Within PBEsol, La2ZrTiO7 [Cmc21] (+1% uniaxial strain along [100]) is found to have a strain energy E<sub>s</sub> of 0.448 meV per atom and a uniaxial stress σ (positive in tension) of 1.826 GPa.
Within PBEsol, YGaAl<sub>2</sub>N<sub>4</sub> [P-42m] is found to have a C<sub>13</sub> of 140.0 GPa, a C<sub>33</sub> of 221.6 GPa and a C<sub>44</sub> of 74.55 GPa.
In<sub>2</sub>GaAl<sub>3</sub>N<sub>6</sub> [Cm] ([100] axis strained uniaxially by -2.4%) was studied in PET-MAD-S 1.6+D3(BJ) (machine-learned potential), where its strain energy E<sub>s</sub> equals 5.381 meV per atom and its uniaxial stress σ (positive in tension) equals -5.992 GPa.
ScAuO<sub>2</sub> [R-3m] (pressure: 10 GPa) was studied in SevenNet-l3i5 (machine-learned potential), where its volume equals 13.3 Å³ per atom.
Within BLYP, AuZn [Pm-3m] (fixed MnZn cell) is found to have a density of states N(E) averaged over approximately E<sub>F</sub> ± 0.2 eV of 0.225 states/eV per atom and an average band velocity magnitude at E<sub>F</sub> of 14.96 10⁵ m/s.
SnPtS3Se [P3m1] (-1.6% biaxial strain in the (0001) plane) was studied in GW (G0W0 from PBE), where its theoretical minimum direct band gap equals 1.981 eV.
Ba<sub>3</sub>ZrTi<sub>2</sub>O<sub>9</sub> [Cmm2] was studied in rigid-ion Morse (force field) (remark: doubtful), where its volume equals 13.5 Å³ per atom.
Within PBE, CaSrTi<sub>2</sub>O<sub>6</sub> [P4mm] (remark: without LO-TO splitting) is found to have a highest phonon wavenumber at q = 0 (without LO–TO splitting) of 802 cm-1.
Within LDA, YAlO3 [R-3c] (-1% biaxial strain in the (0001) plane) is found to have a volume of 9.6 Å³ per atom. Experimentally, unstrained YAlO3 (P63/mmc) has a volume of 12.34 Å³/atom (diffraction).
Within PBEsol, SnSi<sub>6</sub>C<sub>3</sub> [Cm] (pressure: 3 GPa) is found to have a first-shell C bond distance (max.) of 1.916 Å and a relative volume change of -2.192 %.
Within PBEsol, Ag5AsBr2 [R-3m] is found to have a density of 7.230 g/cm^3, a ⟨d<sub>NN</sub>⟩ of 2.695 Å, an a-axis length of 4.348 Å, a c-axis lattice parameter of 32.57 Å and an average nearest-neighbor distance at the 8-coordinate As site of 2.604 Å.
SnGeSi<sub>2</sub>O<sub>8</sub> [Pmmm] was studied in MACE-MPA-0 (machine-learned potential), where its lowest zone-centre optic mode frequency (negative when imaginary) equals 126.9 cm-1.
Within PBE, TaNb<sub>5</sub>AsP<sub>5</sub> [Cm] (+0.75% [001]/[010] shear strain) is found to have a density of states N(E) averaged over approximately E<sub>F</sub> ± 0.4 eV of 0.261 states/eV per atom.
Within SCAN, germanium(II) selenide (GeSe) [P6<sub>3</sub>/mmc] is found to have a density of states N(E) averaged over approximately E<sub>F</sub> ± 0.4 eV of 0.141 states/eV per atom.
Within PET-OMAD-S (machine-learned potential), InAuP<sub>2</sub> [R3m] is found to have a lowest zone-centre optic mode frequency (negative when imaginary) of 39.41 cm-1.
Within MACE-MPA-0 (machine-learned potential), a two-dimensional crystal of carbon (C) (in-plane uniaxial ε = +1%, ⊥ shortest lattice translation) is found to have a lowest zone-centre optic mode frequency (negative when imaginary) of 713.1 cm-1.
Within r2SCAN, alpha-cesium monoantimonide is found to have an a-axis length of 7.457 Å, a b lattice parameter of 7.726 Å, a c-axis lattice parameter of 13.45 Å, a density of 4.365 g/cm^3, a ⟨d<sub>NN</sub>⟩ of 3.354 Å and a smallest separation between any cesium atom and another atom of 3.825 Å. Measurements on it find a = 7.576, b = 7.345, c = 13.273 Å (on the paper's own axes) and a density of 4.58 g/cm³ (X-ray).
Within PBEsol, HfTiN<sub>2</sub> [C2/m] ((100)-plane biaxial strain: +4.5%, cell clamped out of plane) is found to have a ⟨d<sub>NN</sub>⟩ of 2.184 Å, a min. Ti–1NN distance of 2.162 Å and a first-shell Ti bond distance (max.) of 2.350 Å.
WMoTa2S8 [P3m1] (-0.5% biaxial strain in the (0001) plane) was studied in PBE+D3(BJ) (remark: doubtful), where its density of states N(E) averaged over approximately E<sub>F</sub> ± 0.4 eV equals 0.315 states/eV per atom.
Within PBEsol, MgZnO2 [Cmmm] (started as Cmmm (form 1)) is found to have a theoretical minimum direct band gap of 2.070 eV. Experimentally, MgZnO2 (alloy, P63mc) has a band gap of 4.5 eV (film).
CdHg<sub>3</sub>Zn<sub>2</sub>Te<sub>6</sub> [P3m1] was studied in SevenNet-l3i5 (machine-learned potential), where its lowest zone-centre optic mode frequency (negative when imaginary) equals 16.09 cm-1.
A sheet of W2S3Se (+1% uniaxial strain in its plane, at right angles to a shortest lattice vector, other dimensions held) was studied in optB88-vdW (remark: doubtful), where its CBM depth below vacuum equals 3.73 eV.
Within WC, Pd<sub>3</sub>AgCu<sub>2</sub>Sn<sub>2</sub> [Pm] ((001)-plane biaxial strain: +1.6%, cell clamped out of plane) is found to have a density of states N(E) averaged over approximately E<sub>F</sub> ± 0.2 eV of 0.379 states/eV per atom, a strain energy E<sub>s</sub> of 7.554 meV per atom and a half-trace of the in-plane stress tensor (compression negative) of 4.543 GPa.
Hf<sub>4</sub>SSe<sub>6</sub>Te [P3m1] was studied in PBE+D3(BJ), where its theoretical bandgap equals 0.00 eV.